HSEsol gives tetragonal Li₂CaGeO₄ (space group I4̄2m, no. 121) ((001) plane strained biaxially by +3%) a computed bandgap energy of 5.8 eV. DFT (PBE) predicts that TiP-type ZrAs (P = 4 GPa) has a computed bandgap energy of 0.0 eV. Measurements on ZrAs (P63/mmc) at ambient pressure find a band gap of 0 eV (metallic, no gap).